Simulation summary

Calculations on LaLiSi3 (space group I4mm) with GGA-PBEsol yield a density of states within about 0.2 eV of the Fermi energy of 0.372 states/eV per atom, a polarization-averaged intraband plasma energy of 5.739 eV, an in-plane Drude plasma frequency of 6.812 eV, a ħω_p,c of 2.454 eV, a direction-averaged ρλ of 12.45 10⁻¹⁶ Ω m² and a basal-plane ρλ of 9.042 10⁻¹⁶ Ω m².
With LDA (VWN), we obtain for LaZn (space group Pm-3m) (-1% (110) biaxial strain) a density of states within about 0.2 eV of the Fermi energy of 0.999 states/eV per atom and a mean carrier speed at the Fermi energy of 4.492 10⁵ m/s.
Calculations on rock-salt ScP (space group Fm-3m) with LDA yield a density of states within about 0.2 eV of the Fermi energy of 0.133 states/eV per atom.
Experimentally, La (Fm-3m) has a C11 of 34.5 GPa (fcc, single crystal, 298 K, metastable fcc phase) and a C12 of 20.4 GPa (fcc, single crystal, 298 K, metastable fcc phase). Experimentally, La (4-layer polytype, P63/mmc) has a Young's modulus of 36.6 GPa (CRC handbook value). Experimentally, La (α, hexagonal, P63/mmc) has a shear modulus of 15 GPa. Calculations on fcc lanthanum metal with GGA-PBEsol yield a density of states within about 0.2 eV of the Fermi energy of 1.766 states/eV per atom, a mean carrier speed at the Fermi energy of 4.536 10⁵ m/s, an isotropic shear modulus μ (Hill approximation) of 17.42 GPa, a modulus of elasticity (Hill average) of 42.88 GPa, an elastic modulus C11 of 42.62 GPa and an elastic modulus C12 of 18.53 GPa.
Calculations on LiGaSb (space group P63mc) (cell parameters taken from LiGaGe) with GGA-PBEsol yield a density of states within about 0.2 eV of the Fermi energy of 0.450 states/eV per atom, a polarization-averaged intraband plasma energy of 6.869 eV, an in-plane Drude plasma frequency of 6.848 eV, a ħω_p,c of 6.910 eV, a direction-averaged ρλ of 9.641 10⁻¹⁶ Ω m² and a basal-plane ρλ of 9.754 10⁻¹⁶ Ω m².
With r2SCAN+SOC, we obtain for WC-type zirconium monotelluride (-1.2% [0001] uniaxial strain) (remark: doubtful) a density of states within about 0.2 eV of the Fermi energy of 0.146 states/eV per atom.
Calculations on hcp rhenium (-1.2% (0001) biaxial strain) with r²SCAN yield a density of states within about 0.2 eV of the Fermi energy of 0.704 states/eV per atom, an energy difference ΔE with respect to the unstrained lattice of 11.45 meV/atom and an average in-plane stress (tensile positive) of -10.64 GPa.
With GGA-PBE, we obtain for hcp elemental cadmium (+1.5% biaxial strain parallel to (10-10), zero out-of-plane strain) (remark: doubtful) a density of states within about 0.2 eV of the Fermi energy of 0.286 states/eV per atom and an energy difference ΔE with respect to the unstrained lattice of 3.768 meV/atom.
With GGA-PBEsol, we obtain for W2Si3 (space group I4/mmm) a density of states within about 0.2 eV of the Fermi energy of 0.566 states/eV per atom, a polarization-averaged intraband plasma energy of 5.341 eV, an in-plane Drude plasma frequency of 5.541 eV, a ħω_p,c of 4.918 eV, a direction-averaged ρλ of 9.336 10⁻¹⁶ Ω m² and a basal-plane ρλ of 8.356 10⁻¹⁶ Ω m².
With PBE+SOC, we obtain for Hf2Pd (space group I4/mmm) (+0.5% (001) biaxial strain) a density of states within about 0.2 eV of the Fermi energy of 0.584 states/eV per atom and a mean carrier speed at the Fermi energy of 4.844 10⁵ m/s.
With PW91, we obtain for columbium (space group Im-3m) (-3% [110] uniaxial strain) a density of states within about 0.2 eV of the Fermi energy of 1.488 states/eV per atom and a mean carrier speed at the Fermi energy of 5.627 10⁵ m/s.
Calculations on antifluorite dimagnesium stannide (space group Fm-3m) (at p = 3 GPa) with PBE+SOC (remark: doubtful) yield a density of states within about 0.2 eV of the Fermi energy of 0.080 states/eV per atom.
Calculations on vanadium trialuminide (space group I4/mmm) (cell parameters taken from AgAl3) with GGA-PBEsol (remark: doubtful) yield a density of states within about 0.2 eV of the Fermi energy of 0.309 states/eV per atom.
With PBE+SOC, we obtain for fcc palladium (at p = 6 GPa) a density of states within about 0.2 eV of the Fermi energy of 2.014 states/eV per atom and a mean carrier speed at the Fermi energy of 2.895 10⁵ m/s.
Calculations on PtAg (space group I41/amd) with PBE+SOC yield a density of states within about 0.2 eV of the Fermi energy of 0.610 states/eV per atom and a mean carrier speed at the Fermi energy of 2.819 10⁵ m/s.
Calculations on B2 ZrRu with r²SCAN yield a density of states within about 0.2 eV of the Fermi energy of 0.254 states/eV per atom.
With GGA-PBEsol, we obtain for Pb2Si (space group Fm-3m) a density of states within about 0.2 eV of the Fermi energy of 0.419 states/eV per atom and a mean carrier speed at the Fermi energy of 7.955 10⁵ m/s.
Measurements on HfN (Fm-3m) find a plasma energy of 7.3 eV (film, 295 K, Drude-Lorentz fit to published optical spectra) and a plasma energy of 8.01 eV (film, 295 K, Drude-Lorentz fit to published optical spectra). With LDA (VWN), we obtain for rock-salt hafnium(III) nitride (space group Fm-3m) (+3% [001] uniaxial strain) a density of states within about 0.2 eV of the Fermi energy of 0.311 states/eV per atom, a mean carrier speed at the Fermi energy of 10.59 10⁵ m/s, a polarization-averaged intraband plasma energy of 9.152 eV, an in-plane Drude plasma frequency of 9.270 eV, a ħω_p,c of 8.912 eV and a direction-averaged ρλ of 6.605 10⁻¹⁶ Ω m².
Calculations on Hf2WCN2 (space group P3m1) with GGA-PBE yield a density of states within about 0.2 eV of the Fermi energy of 0.521 states/eV per atom.
Measurements on NiAl (Pm-3m) find a shear modulus of 70 GPa (single crystal, aggregate average of measured single-crystal constants), a Young's modulus of 206 GPa (B2), a C11 of 199 GPa and a C12 of 143 GPa (B2, single crystal, 298 K). With GGA-PBEsol, we obtain for B2 nickel monoaluminide (space group Pm-3m) a density of states within about 0.2 eV of the Fermi energy of 0.410 states/eV per atom, a mean carrier speed at the Fermi energy of 7.079 10⁵ m/s, an isotropic shear modulus μ (Hill approximation) of 79.48 GPa, a modulus of elasticity (Hill average) of 206.9 GPa, an elastic modulus C11 of 225.2 GPa and an elastic modulus C12 of 148.2 GPa.
Calculations on Pb (space group Fm-3m) (at 2 GPa) with LDA yield a density of states within about 0.2 eV of the Fermi energy of 0.479 states/eV per atom and a mean carrier speed at the Fermi energy of 14.58 10⁵ m/s.
With GGA-PBE, we obtain for MgCu2-type YPt2 (cell parameters taken from YIr2) a density of states within about 0.2 eV of the Fermi energy of 0.521 states/eV per atom.
With LDA, we obtain for A15 Zr3Au a density of states within about 0.2 eV of the Fermi energy of 1.072 states/eV per atom.
With revPBE, we obtain for TaMo3 (space group P4/mmm) (remark: doubtful) a density of states within about 0.2 eV of the Fermi energy of 0.512 states/eV per atom.